When Ru7Al2 in P-3m1 is calculated with PBEsol+DMFT, the calculated energy band gap is 0.00 eV. When t-ZrO₂ (uniaxially strained by +2% along [001], zero transverse strain) is calculated with DFT-PBEsol, the calculated energy band gap is 4.07 eV. In experiments on unstrained ZrO2 (tetragonal, P42/nmc), the band gap is 5.8 eV. We ran sX-LDA on Cs₂NiF₅ in No. 123 (uniaxial strain ε = -1.2% along [001]) and found that its calculated energy band gap is 3.42 eV. We ran HSE12 on Ta₂Pd in No. 140 (keeping the Ta₂Ni lattice) and found that its calculated energy band gap is 0.00 eV. We ran r2SCAN+D3(BJ) on LiBiOSe in No. 129 (ε_biax = -0.75% in the (001) plane) and found that its calculated energy band gap is 1.73 eV. When fcc Pd (ε_biax = +0.75% in the (111) plane) is calculated with HISS, the calculated energy band gap is 0.00 eV. When unstrained Pd (Fm-3m) is measured, the band gap is 0 eV (a metal, no gap). When NiCu2 in I4/mmm is calculated with HSEsol, the calculated energy band gap is 0.00 eV. When TiWP₂ in No. 164 is calculated with HISS, the calculated energy band gap is 0.00 eV. When ordered Sn₀.₂₅Ge₀.₇₅S₂ in No. 81 (keeping the SnGe₃Se₈ lattice) is calculated with r2SCAN50, the calculated energy band gap is 5.92 eV. When TiZrTaSe6 in P3m1 is calculated with DFT-HSE06, the calculated energy band gap is 0.00 eV. When MgCd₄SeTe₄ in No. 44 (keeping the MgZn₄SeTe₄ lattice) is calculated with DFT-HSE06, the calculated energy band gap is 2.18 eV. We ran DD-RSH-CAM on Bi₄Se₃O₄ in No. 38 (ε_biax = -3.6% in the (010) plane) and found that its calculated energy band gap is 0.90 eV. We ran r2SCAN0 on Sr₆SnGeNF in No. 216 and found that its calculated energy band gap is 1.14 eV. We ran rVV10 on AsSeCl in No. 12 (under 2 GPa pressure) and found that its calculated energy band gap is 0.92 eV. We ran DFT-r2SCAN on HfAgGe in No. 187 and found that its calculated energy band gap is 0.00 eV. When Sc₂AlN₃ in No. 12 (keeping the Sc₂GaN₃ lattice) is calculated with BEEF-vdW, the calculated energy band gap is 0.51 eV. We ran DFT-PBEsol on HfIrAuIn in No. 216 (keeping the HfIrCuIn lattice) and found that its calculated energy band gap is 0.00 eV. When In₂AlAs₃ in No. 186 is calculated with DFT-HSE06, the calculated energy band gap is 1.01 eV. When CrAlSe₃ in No. 36 is calculated with DFT-HSE06, the calculated energy band gap is 1.24 eV. We ran DFT-HSE06 on La₄N₂S₃ in No. 15 (uniaxial strain ε = +3% along [010]) and found that its calculated energy band gap is 2.59 eV. We ran BLYP on CoMn₃Ni₄ in No. 123 (uniaxial strain ε = +2.4% along [110]) (remark: not the ground state) and found that its calculated energy band gap is 0.00 eV. We ran r2SCANh on In₂Al₃As₃P₂ in No. 44 (under 8 GPa pressure) and found that its calculated energy band gap is 1.94 eV. We ran HISS on CaAuRuSi₂ in No. 119 and found that its calculated energy band gap is 0.00 eV. When RbScTe₂ in No. 166 (uniaxially strained by +1% along [11̄00], zero transverse strain) is calculated with DFT-HSE06, the calculated energy band gap is 1.66 eV. When Pb₂Sn₂HgTe₅ in No. 8 is calculated with r2SCANh, the calculated energy band gap is 0.74 eV. When Y4Rh3Pd in P4/mmm is calculated with HISS, the calculated energy band gap is 0.00 eV. We ran DFT-HSE06 on CuHg₂GaSe₄ in No. 82 (shear strain of +1.5% between the [110] and [001] directions) and found that its calculated energy band gap is 0.44 eV. We ran rVV10 on HfTiSe₂Te₂ in No. 10 and found that its calculated energy band gap is 0.00 eV. When Ba2CuAuO4 in P4/mmm is calculated with DFT-HSE06, the calculated energy band gap is 0.00 eV. We ran mTASK on AlBNP in No. 156 (uniaxial strain ε = -3% along [11̄00]) and found that its calculated energy band gap is 1.66 eV. We ran r2SCANh on Zr2SiGeO8 in I-4m2 (+2% biaxial strain in the (110) plane) and found that its calculated energy band gap is 5.96 eV. We ran DFT-HSE06 on orthorhombic BaSi₂ in No. 62 and found that its calculated energy band gap is 1.32 eV. Experimentally, it has a band gap of 1.24 eV (diffuse reflectance).